We ran revTPSS on zinc blende AlP and found that its isotropic shear modulus is 47.2 GPa, its isotropic Young's modulus is 120 GPa, its isotropic Poisson's ratio is 0.269, its elastic constant C11 is 129 GPa, its elastic constant C12 is 65.5 GPa and its elastic constant C13 is 65.5 GPa.

When NiSO$_4$·H$_2$O (C2/c) is calculated with DFT (PBE), the isotropic shear modulus is 33.0 GPa, the isotropic Young's modulus is 83.9 GPa, the isotropic Poisson's ratio is 0.269, the elastic constant C11 is 146 GPa, the elastic constant C12 is 61.7 GPa and the elastic constant C13 is 34.5 GPa.

We ran r2SCAN+D4 on BaB$_6$ (Pm$\bar{3}$m) and found that its isotropic shear modulus is 142 GPa, its isotropic Young's modulus is 325 GPa, its isotropic Poisson's ratio is 0.145, its elastic constant C11 is 404 GPa, its elastic constant C12 is 26.1 GPa and its elastic constant C13 is 26.1 GPa. Measurements on it find a Young's modulus of 385 GPa (CaB6 type).

We ran DFT (r2SCAN) on rock salt AgCl (Fm$\bar{3}$m) and found that its isotropic shear modulus is 8.49 GPa, its isotropic Young's modulus is 24.1 GPa, its isotropic Poisson's ratio is 0.422, its elastic constant C11 is 71.1 GPa, its elastic constant C12 is 41.4 GPa and its elastic constant C13 is 41.4 GPa. Measurements on it find a shear modulus of 8.1 GPa (rocksalt), a Young's modulus of 20 GPa, a Poisson's ratio of 0.41 (cerargyrite), a C11 of 60 GPa (NaCl structure) and a C12 of 36.2 GPa (single crystal, 293 K, ultrasonic).

We ran r2SCAN+rVV10 on Eu$_3$Fe$_5$O$_{12}$ garnet and found that its isotropic shear modulus is 72.1 GPa, its isotropic Young's modulus is 188 GPa, its isotropic Poisson's ratio is 0.302, its elastic constant C11 is 261 GPa, its elastic constant C12 is 106 GPa and its elastic constant C13 is 106 GPa. As measured, Eu3Fe5O12 (Ia-3d) has a shear modulus of 74.5 GPa (garnet, 298 K, Hill average of single-crystal stiffnesses), a Young's modulus of 192.6 GPa (garnet, 298 K, Hill average of single-crystal stiffnesses), a Poisson's ratio of 0.293 (garnet, 298 K, Hill average of single-crystal stiffnesses), a C11 of 251 GPa (ultrasonic velocities) and a C12 of 107 GPa (garnet).

We ran DFT (r2SCAN) on wurtzite CdS (P63mc) and found that its isotropic shear modulus is 16.9 GPa, its isotropic Young's modulus is 46.4 GPa, its isotropic Poisson's ratio is 0.372, its elastic constant C11 is 84.2 GPa, its elastic constant C12 is 51.9 GPa and its elastic constant C13 is 44.5 GPa. In the lab, it shows a shear modulus of 15 GPa (hexagonal, 293 K, polycrystal average from single-crystal data), a Young's modulus of 42 GPa (hexagonal, 293 K, polycrystal average from single-crystal data), a Poisson's ratio of 0.38 (hexagonal, 293 K, polycrystal average from single-crystal data), a C11 of 83.1 GPa (single crystal, 298 K), a C12 of 50.4 GPa (wurtzite) and a C13 of 46.2 GPa (single crystal, 298 K).

We ran r2SCAN+D3 on LaRu$_4$P$_{12}$ (Im$\bar{3}$) and found that its isotropic shear modulus is 113 GPa, its isotropic Young's modulus is 280 GPa, its isotropic Poisson's ratio is 0.240, its elastic constant C11 is 326 GPa, its elastic constant C12 is 107 GPa and its elastic constant C13 is 107 GPa.

When YNi$_2$B$_2$C (I4/mmm) is calculated with r2SCAN0, the isotropic shear modulus is 81.5 GPa, the isotropic Young's modulus is 215 GPa, the isotropic Poisson's ratio is 0.321, the elastic constant C11 is 308 GPa, the elastic constant C12 is 153 GPa and the elastic constant C13 is 158 GPa. In experiments on YNi2B2C (I4/mmm), the C11 is 284 GPa (single crystal, 300 K, ultrasonic time of flight), the C12 is 157 GPa (single crystal, 300 K, resonant ultrasound spectroscopy) and the C13 is 125 GPa (single crystal, 300 K, resonant ultrasound spectroscopy).

We ran r2SCAN+D3 on Mg$_3$Al$_2$Si$_3$O$_{12}$ (Ia$\bar{3}$d) and found that its isotropic shear modulus is 97.0 GPa, its isotropic Young's modulus is 247 GPa, its isotropic Poisson's ratio is 0.271, its elastic constant C11 is 310 GPa, its elastic constant C12 is 114 GPa and its elastic constant C13 is 114 GPa. As measured, it has a shear modulus of 92 GPa (pyrope, garnet, single crystal, 298 K), a Poisson's ratio of 0.27 (pyrope, 298 K), a C11 of 296.2 GPa (garnet, Brillouin scattering) and a C12 of 111.1 GPa (single crystal, Brillouin spectroscopy).

We ran vdW-DF2 on defect stannite HgIn$_2$Te$_4$ and found that its isotropic shear modulus is 10.4 GPa, its isotropic Young's modulus is 26.8 GPa, its isotropic Poisson's ratio is 0.291, its elastic constant C11 is 30.8 GPa, its elastic constant C12 is 20.4 GPa and its elastic constant C13 is 15.6 GPa. When it is measured, the C11 is 43.1 GPa (defect stannite, single crystal, 77 K or room temperature, ultrasonic pulse superposition), the C12 is 25.4 GPa (defect stannite, single crystal, 77 K, ultrasonic) and the C13 is 21.8 GPa (defect stannite, single crystal, ultrasonic pulse superposition).

When NaCl-type RbI is calculated with r2SCAN+D4, the isotropic shear modulus is 5.73 GPa, the isotropic Young's modulus is 14.8 GPa, the isotropic Poisson's ratio is 0.289, the elastic constant C11 is 29.7 GPa, the elastic constant C12 is 2.6 GPa and the elastic constant C13 is 2.6 GPa. Experiment gives it a shear modulus of 5 GPa, a Young's modulus of 13 GPa (polycrystal, 298 K), a Poisson's ratio of 0.31 (polycrystal, 298 K), a C11 of 25.56 GPa (cubic, single crystal, 300 K) and a C12 of 3.6 GPa (NaCl structure, single crystal, 4.2 K, adiabatic).

We ran PBE+D3 on cubic BaTiO3 (Pm-3m) and found that its isotropic shear modulus is 113 GPa, its isotropic Young's modulus is 277 GPa, its isotropic Poisson's ratio is 0.230, its elastic constant C11 is 302 GPa, its elastic constant C12 is 105 GPa and its elastic constant C13 is 105 GPa. In experiments on it, the Young's modulus is 120 GPa (cubic, ceramic, above Tc), the C11 is 214 GPa (cubic) and the C12 is 140 GPa (cubic). In experiments on BaTiO3 (tetragonal, P4mm), the shear modulus is 67 GPa (293 K, polycrystal average from single-crystal data) and the Poisson's ratio is 0.332 (293 K, polycrystal average from single-crystal data).

We ran optB88-vdW on Sr(NO$_3$)$_2$ (Pa$\bar{3}$) and found that its isotropic shear modulus is 13.8 GPa, its isotropic Young's modulus is 36.9 GPa, its isotropic Poisson's ratio is 0.336, its elastic constant C11 is 48.3 GPa, its elastic constant C12 is 32.2 GPa and its elastic constant C13 is 32.2 GPa. Measurements on it find a shear modulus of 13.8 GPa (298 K, Hill average of single-crystal elastic constants), a Young's modulus of 30.9 GPa (293 K, Hill average of single-crystal elastic constants), a Poisson's ratio of 0.347 (293 K, Hill average of single-crystal elastic constants), a C11 of 42.55 GPa (cubic, single crystal, 293 K) and a C12 of 29.21 GPa (293 K, ultrasonic).

When jamesonite (Pb$_4$FeSb$_6$S$_{14}$) is calculated with r2SCAN+rVV10, the isotropic shear modulus is 17.6 GPa, the isotropic Young's modulus is 45.6 GPa, the isotropic Poisson's ratio is 0.293, the elastic constant C11 is 55.1 GPa, the elastic constant C12 is 22.4 GPa and the elastic constant C13 is 32.2 GPa.

When CoP$_3$ (Im$\bar{3}$) is calculated with LAK, the isotropic shear modulus is 122 GPa, the isotropic Young's modulus is 278 GPa, the isotropic Poisson's ratio is 0.139, the elastic constant C11 is 296 GPa, the elastic constant C12 is 44.2 GPa and the elastic constant C13 is 44.2 GPa.

When rock salt EuSe is calculated with DFT (PBE), the isotropic shear modulus is 31.8 GPa, the isotropic Young's modulus is 76.6 GPa, the isotropic Poisson's ratio is 0.206, the elastic constant C11 is 113 GPa, the elastic constant C12 is 8.6 GPa and the elastic constant C13 is 8.6 GPa. Measurements on it find a C11 of 116 GPa (cubic, 77 K) and a C12 of 12 GPa (cubic, 77 K).

We ran vdW-DF3-opt2 on cyanospinel K$_2$Zn(CN)$_4$ and found that its isotropic shear modulus is 3.73 GPa, its isotropic Young's modulus is 10.5 GPa, its isotropic Poisson's ratio is 0.412, its elastic constant C11 is 27.0 GPa, its elastic constant C12 is 16.3 GPa and its elastic constant C13 is 16.3 GPa.

When cubic BaSnO$_3$ is calculated with BLYP, the isotropic shear modulus is 82.2 GPa, the isotropic Young's modulus is 201 GPa, the isotropic Poisson's ratio is 0.222, the elastic constant C11 is 223 GPa, the elastic constant C12 is 69.2 GPa and the elastic constant C13 is 69.2 GPa. As measured, BaSnO3 (Pm-3m) has a shear modulus of 99.9 GPa (polycrystal, 95% dense, ultrasonic pulse-echo), a Young's modulus of 244 GPa (powder, ultrasonic pulse-echo) and a Poisson's ratio of 0.221 (polycrystal, 95% dense, ultrasonic pulse-echo).

We ran r2SCANh on layered LCO and found that its isotropic shear modulus is 108 GPa, its isotropic Young's modulus is 268 GPa, its isotropic Poisson's ratio is 0.237, its elastic constant C11 is 423 GPa, its elastic constant C12 is 110 GPa and its elastic constant C13 is 67.2 GPa. When LiCoO2 (R-3m) is measured, the shear modulus is 80 GPa (pulse-echo ultrasound), the Young's modulus is 198 GPa (pulse-echo ultrasound) and the Poisson's ratio is 0.24 (pulse-echo ultrasound).

When CdTe is calculated with HSEsol, the isotropic shear modulus is 15.6 GPa, the isotropic Young's modulus is 41.9 GPa, the isotropic Poisson's ratio is 0.342, the elastic constant C11 is 56.8 GPa, the elastic constant C12 is 37.8 GPa and the elastic constant C13 is 37.8 GPa. When CdTe (F-43m) is measured, the shear modulus is 13.9 GPa (polycrystal), the Young's modulus is 37 GPa (zincblende), the Poisson's ratio is 0.41 (zincblende), the C11 is 53.3 GPa (zinc blende) and the C12 is 36.5 GPa (zinc blende).

We ran optB86b-vdW on tetragonal ZnF$_2$ and found that its isotropic shear modulus is 33.7 GPa, its isotropic Young's modulus is 91.5 GPa, its isotropic Poisson's ratio is 0.358, its elastic constant C11 is 121 GPa, its elastic constant C12 is 96.9 GPa and its elastic constant C13 is 89.5 GPa. As measured, it has a shear modulus of 39.33 GPa (rutile, 298 K, Hill average of single-crystal constants, ultrasonic pulse), a Poisson's ratio of 0.341 (rutile, 298 K, Hill average of single-crystal constants, ultrasonic pulse), a C11 of 125.5 GPa, a C12 of 91.8 GPa and a C13 of 83 GPa.

We ran revPBE+D3 on orthorhombic Bi$_2$S$_3$ and found that its isotropic shear modulus is 26.6 GPa, its isotropic Young's modulus is 67.3 GPa, its isotropic Poisson's ratio is 0.265, its elastic constant C11 is 75.8 GPa, its elastic constant C12 is 30.6 GPa and its elastic constant C13 is 27.5 GPa. As measured, it has a Young's modulus of 41.5 GPa.

When L12 FeNi$_3$ is calculated with DFT (r2SCAN), the isotropic shear modulus is 105 GPa, the isotropic Young's modulus is 270 GPa, the isotropic Poisson's ratio is 0.286, the elastic constant C11 is 296 GPa, the elastic constant C12 is 167 GPa and the elastic constant C13 is 167 GPa. Experimentally, FeNi3 (Pm-3m) has a C11 of 250.8 GPa (rectangular parallelepiped resonance) and a C12 of 153.8 GPa (rectangular parallelepiped resonance).

When PtAs2 (Pa-3) is calculated with RPBE, the isotropic shear modulus is 79.9 GPa, the isotropic Young's modulus is 198 GPa, the isotropic Poisson's ratio is 0.240, the elastic constant C11 is 274 GPa, the elastic constant C12 is 53.5 GPa and the elastic constant C13 is 53.5 GPa.